Simulation summary

CoPt (Pm-3m) by PBEsol => enthalpy of formation 0.1 eV/atom; vs experiment: CoPt (P4/mmm): formation enthalpy -25 kJ/mol (thermochemical compilation)
Be5Hf (P6/mmm) by PET-OMAD-S (machine-learned potential) => bulk elastic modulus 118 GPa
Sn3N4 (I-43d) by PET-OMAD-S (machine-learned potential) => bulk elastic modulus 95 GPa; vs experiment: Sn3N4 (Fd-3m): bulk modulus 158 GPa (powder, high-pressure X-ray diffraction in argon)
ScGe2TaO6 (Fm-3m), at 1.5 GPa by MACE-MPA-0 (machine-learned potential) => cell volume per atom 13 Å³/atom
Ga2PSb (R3m), -3% (0001) biaxial strain, out-of-plane dimension fixed by PET-MAD-S 1.6 (machine-learned potential) => ΔE vs. the undeformed cell 20.93 meV per atom, mean in-plane normal stress in the tension-positive convention -4.916 GPa
BC2N (P2221), -2.4% (010) biaxial strain, out-of-plane dimension fixed by r2SCAN => calculated minimum direct energy gap 2.526 eV
Ge3C (P3m1), -0.8% (0001) biaxial strain by PBE => cell volume per atom 17 Å³/atom
ZnSnO3 (R3c) by LDA => cell volume per atom 11 Å³/atom
Co2RuCu (P-6m2) by PBE => near-Fermi-level density of states (DOS, window half-width ≈ 0.2 eV) 0.980 states/eV per atom, average Fermi velocity 3.160 10⁵ m/s, spin polarisation in the vicinity of the Fermi level -24.87 %, largest local magnetic moment (spin contribution) 1.266 Bohr magnetons, orientationally averaged unscreened plasma frequency 5.492 eV, ab-plane unscreened plasma frequency 5.725 eV
TiSi2O6 (C2), uniaxially strained by -2% along [010] by r2SCAN => cell volume per atom 14 Å³/atom
CuC2N2Te2 (C2/m) by LDA => cell volume per atom 20 Å³/atom
InGa2Al3N6 (Cm), uniaxially strained by +3% along [100] by MACE-MPA-0 (machine-learned potential) => ΔE vs. the undeformed cell 8.948 meV per atom, longitudinal stress in uniaxial tension (+) or compression (−) 8.118 GPa
LiCaHfNbO6 (F-43m) by LDA (remark: doubtful) => reciprocal of the direction-averaged inverse hole effective mass 1.422 m_0
TaNb7P8 (P2/m) by LAK (remark: doubtful: it includes the strain energy of another functional's geometry) => enthalpy of formation -0.6 eV/atom
Lu2FeGa3 (P63/mmc) by PBE => magnetic moment per atom 0.0 μB/atom
CsPbI3 (Pm-3m), in the CsPbBr3 lattice by PBEsol => ν_VRH 0.359
SrCaTi2O6 (I-42m), +1.6% (001) biaxial strain by PBEsol (remark: doubtful) => average electron effective mass 1.33 m_0
NbS2, sheet, on the lattice of NbSe2 by SevenNet-l3i5 (machine-learned potential) (remark: without LO-TO splitting) => top zone-centre optical mode 333 1/cm
Nb3Mo3C4 (P4mm), external pressure of 7.5 GPa by r2SCAN => cell volume per atom 12 Å³/atom
Mo2F5 (C2/c) by r2SCAN (remark: not the ground state; doubtful: it includes the strain energy of another functional's geometry) => enthalpy of formation -2.2 eV/atom
MnNi3Ge2 (Pnma) by PBE => magnetic moment per atom 0.0 μB/atom
HfVS4 (C2/m), collinear AFM, moments changing sign from one (010) plane to the next by PBE => near-Fermi-level density of states (DOS, window half-width ≈ 0.4 eV) 0.484 states/eV per atom, largest local magnetic moment (spin contribution) 1.297 Bohr magnetons
Ca2Ta2O7 (Fd-3m) by PBEsol => mass density 6.512 g/cm3, mean nearest-neighbour (NN) spacing 2.050 angstrom, lattice constant a 10.42 angstrom, average nearest-neighbor distance at the 2-coordinate Ca site 2.255 angstrom; vs experiment: a = 10.42 Å (pyrochlore)
CuPt-ordered In2AsSb (R3m) by RPBE => cell volume per atom 34 Å³/atom